First-principles data

compound; symmetry; system; method; remark; result; experimental value
rock-salt InN; Fm-3m; -; SevenNet-0 (machine-learned potential); -; energy of formation 0.2 eV/atom; InN (P63mc): formation enthalpy -17 kJ/mol
aluminum trichloride (AlCl3); R-3, #148; -; rVV10; -; "density 2.477 g/cm³; mean distance to the nearest neighbour 2.347 Å; lattice constant a 5.979 Å; lattice constant c 17.32 Å; mean distance from the Al site to its 6 nearest neighbours 2.348 Å"; AlCl3 (C2/m): density 2.44 g/cm³ (288 to 298 K)
GaYBN3; P3m1, #156; -; PET-OMAD-S (machine-learned potential); -; volume 12 Å³/atom; -
Sm4Cr5Fe3; P63/mmc, #194; -; PBE; -; volume 18 Å³/atom; -
VOF3; Pnc2; +1.5% biaxial strain in the (100) plane; HSE06; -; theoretical smallest direct gap 3.529 eV; -
TaNb2P3; Cm, #8; applied [001]–[010] shear of +1.5%; PBEsol; -; "energy relative to the unstrained cell 2.228 meV/atom; shear stress 3.069 GPa"; -
Mg2BiSb3O12; Cmm2; -; r²SCAN; -; "shear modulus (Hill average) 96.34 GPa; Young's modulus (Hill average) 244.0 GPa; Poisson's ratio (Hill average) 0.267; longitudinal speed of sound in a polycrystal 6.827 km/s; transverse speed of sound in a polycrystal 3.852 km/s"; -
Mn2FeTe3; R32, #155; biaxially strained by -0.75% in the (0001) plane; PBE; -; volume 21 Å³/atom; -
cubic SrZrO3; Pm-3m; -; r²SCAN; -; theoretical smallest direct gap 4.237 eV; -
GaAlNAs; R3m; -; r²SCAN; -; density of states within about 0.2 eV of the Fermi level 0.113 states/eV per atom; -
ScGe2SbTe5; P3m1, #156; -; LDA; doubtful: it includes the strain energy of another functional's geometry; energy of formation -0.4 eV/atom; -
4H-GeC; P63mc; -1% biaxial strain in the (0001) plane; LDA; -; "energy relative to the unstrained cell 3.892 meV/atom; mean in-plane stress, positive in tension -5.559 GPa"; -
Mg2TaSb3O12; Cmm2, #35; -; HSE06@PBE; -; theoretical band gap 3.8 eV; -
ordered Sn0.25Ge0.75S; Pm, #6; -; HSE06@PBE; -; theoretical band gap 1.5 eV; Sn0.25Ge0.75S (Pnma): band gap 1.4 eV (nanostructure, diffuse reflectance)
NbVWS8; Cm, #8; under 1 GPa pressure; LDA; -; density of states within about 0.4 eV of the Fermi level 0.307 states/eV per atom; -
HfSi3C2Ge2; P3m1, #156; -; rVV10; -; density of states within about 0.2 eV of the Fermi level 0.324 states/eV per atom; -
monoclinic lithium metaborate; -; biaxially strained by -1% in the (001) plane; r²SCAN; -; mean electron mass 0.63 m_e; -
ordered Ga0.375Al0.625N; Cm, #8; -; PBEsol; -; theoretical smallest direct gap 3.211 eV; -
cubic Laves phase MgCu2; -; -; r²SCAN; -; density of states within about 0.2 eV of the Fermi level 0.404 states/eV per atom; -
SrCaCo2O5; Pmmm, #47; -; WC; -; theoretical band gap 0.0 eV; -
rutile-type rhodium(IV) oxide; -; -; r²SCAN; -; density of states within about 0.2 eV of the Fermi level 0.592 states/eV per atom; -
thallium gallium ditelluride (TlGaTe2); -; freestanding sheet, -0.75% in-plane uniaxial strain perpendicular to the shortest lattice vector; revPBE; doubtful; electron affinity 3.9 eV; -
KHF2; I4/mcm; +1.2% biaxial strain in the (110) plane; PET-OMAD-S (machine-learned potential); -; volume 14 Å³/atom; unstrained KHF2 (I4/mcm): volume 13.68 Å³/atom (diffraction)
WVS4; P-6m2, #187; +1% [1-100] uniaxial strain, lateral dimensions fixed; PBE+D3(BJ); -; theoretical band gap 0.0 eV; -
BaSc4Si3; P4/mmm, #123; -; PBEsol; -; density of states within about 0.2 eV of the Fermi level 0.751 states/eV per atom; -
YScTa2O8; P2, #3; biaxially strained by +1% in the (001) plane; LDA; -; theoretical band gap 3.8 eV; -
monoclinic hafnium dioxide; P21/c, #14; biaxially strained by +4.5% in the (001) plane; PBEsol; -; mean electron mass 1.40 m_e; -
Ta2Nb4C3; Cm, #8; -; LDA; doubtful: it includes the strain energy of another functional's geometry; energy of formation -0.6 eV/atom; -
La2Zn17; R-3m, #166; +1.5% uniaxial strain parallel to [1-100]; PBE; -; volume 17 Å³/atom; unstrained La2Zn17 (R-3m): volume 16.89 Å³/atom (diffraction)
HgZnSTe; P3m1, #156; biaxially strained by -0.75% in the (0001) plane; HSE06; -; theoretical band gap 0.6 eV; -
HfPtS4; P2/m, #10; -4.5% [001] uniaxial strain, lateral dimensions fixed; revTPSS; -; theoretical band gap 0.5 eV; -
InAsNi2O6; R3; -; PBEsol; -; lowest optical phonon at the zone centre (negative if imaginary) 146.2 cm⁻¹; -